With r2SCAN+U, we obtain for GaCrO3 (C2/c) a bulk modulus B_0 of 192 GPa.
With r2SCAN, we obtain for BaSr2Ga4 (Immm) a shear modulus μ of 21 GPa and an E-modulus of 53 GPa.
With HSE06, we obtain for diamond cubic silicon (Fd-3m) a calculated band gap of 1.1 eV. When Si (Fd-3m) is measured, the band gap is 1.1 eV (diamond cubic).
Calculations on Ce5Si3 (I4/mcm) with r2SCAN yield a shear modulus μ of 38 GPa and an E-modulus of 94 GPa.
Calculations on MgInGaTe4 (I-4) with HSE06 yield a calculated min. direct gap of 1.45 eV.
With r2SCAN, we obtain for Ga27As25N2 (P1) a theoretical density of 5.37 g/cm3, a decomposition energy (negative if stable) of 58 meV/atom and an atomization energy per atom of 3.34 eV/atom.
With r2SCAN+rVV10, we obtain for Ga2SeS (P-3m1) a bulk modulus B_0 of 34 GPa.
Calculations on ilmenite-type CuVO3 (R-3) with DD-r2SCANH with spin-orbit coupling yield a calculated band gap of 1.0 eV.